First-principles data

Measurements on ZrN (Fm-3m) find a C44 of 138 GPa (295 K, neutron scattering), a Poisson's ratio of 0.26 and a Debye temperature of 515 K (B1, calorimetric, computed per mole of metal atoms, not per mole of all atoms, low-temperature specific heat). At the GGA-PBEsol level, cubic ZrN shows a C44 of 124.0 GPa, a Poisson's ratio νH in the Hill approximation of 0.250, a longitudinal wave velocity of the polycrystalline aggregate of 8.104 km/s, a transverse sound velocity vt of the polycrystalline aggregate of 4.679 km/s and a Debye temperature from elastic constants of 679.1 K.

At the MACE-MPA-0 (machine-learned potential) level, Fe3C2 (Pnma, no. 62) shows an E_f of 0.1 eV/atom.